Calculated properties

crystal & symmetry & case & method & remark & result & measured \\
\hline
SrKBrI$_2$ & Cmcm & S dopant on a Br site (S$_{Br}$), 25% S & DFT-HSE06 & - & calculated largest gap near E$_F$ 2.967 eV; calculated energy of the lowest unoccupied state relative to the highest occupied state 1.777 eV; total spin moment m$_s$ of the cell 1 μ_B & - \\
8H-SiC & - & - & DD-PBE0 & - & calculated largest gap near E$_F$ 2.739 eV; calculated energy of the lowest unoccupied state relative to the highest occupied state 2.739 eV & band gap 2.86 eV (8H, indirect, exciton gap) \\
TaCu$_3$Te$_4$ & P$\bar{4}$3m & Bi dopant on a Te site (Bi$_{Te}$), 1 in 16 & DFT-HSE06 & doubtful: the run may have ended in a false, metastable or unconverged electronic or spin state & calculated largest gap near E$_F$ 1.387 eV; calculated energy of the lowest unoccupied state relative to the highest occupied state 0.000 eV & - \\
GdAlO3 perovskite & Pnma & - & DFT-PBEsol & - & calculated largest gap near E$_F$ 3.388 eV; calculated energy of the lowest unoccupied state relative to the highest occupied state 3.388 eV & optical gap 7.08 eV (host exciton energy) \\
ZnAs$_2$ & P2$_1$/c & - & r2SCAN+D3(BJ) & - & calculated largest gap near E$_F$ 0.545 eV; calculated energy of the lowest unoccupied state relative to the highest occupied state 0.545 eV & band gap 0.92 eV \\
TiAlScO$_5$ & Cmc2$_1$ & P dopant on an O site (P$_{O}$) (site 1 of 5), 1 in 30 & DD-RSH-CAM & - & calculated largest gap near E$_F$ 3.102 eV; calculated energy of the lowest unoccupied state relative to the highest occupied state 3.102 eV; total spin moment m$_s$ of the cell 1 μ_B; maximum local spin moment 0.572 μ_B & - \\
Sn$_2$Pb$_5$Se$_2$Te$_5$ & Cm & Ga dopant on a Sn site (Ga$_{Sn}$) (next to 3 Se and 3 Te), 1 in 6 & DFT-HSE06 & - & calculated largest gap near E$_F$ 0.591 eV; calculated energy of the lowest unoccupied state relative to the highest occupied state 0.000 eV & - \\
K3BP2 & C2/c & - & HSEsol & - & calculated largest gap near E$_F$ 2.381 eV; calculated energy of the lowest unoccupied state relative to the highest occupied state 2.381 eV & - \\
Ga$_4$Ag$_8$Mg$_4$OF$_{27}$ & Pm & - & PBE0 & doubtful & calculated largest gap near E$_F$ 2.169 eV & - \\
MgBaAsH & P3m1 & - & rev-vdW-DF2 & - & calculated largest gap near E$_F$ 1.662 eV; calculated energy of the lowest unoccupied state relative to the highest occupied state 1.662 eV & - \\
Ag2HgSnS4 & Pmn21 & - & r2SCANh & - & calculated largest gap near E$_F$ 0.962 eV; calculated energy of the lowest unoccupied state relative to the highest occupied state 0.962 eV & band gap 1.32 eV (wurtzite-stannite) \\
N$_2$H$_3$I$_3$ & P2$_1$/m & neutral I monovacancy (V$_{I}$) (site 2 of 3), 32-atom cell & HSE06+D3 & - & calculated largest gap near E$_F$ 1.357 eV; calculated energy of the lowest unoccupied state relative to the highest occupied state 1.357 eV; total spin moment m$_s$ of the cell 1 μ_B; maximum local spin moment 0.522 μ_B & - \\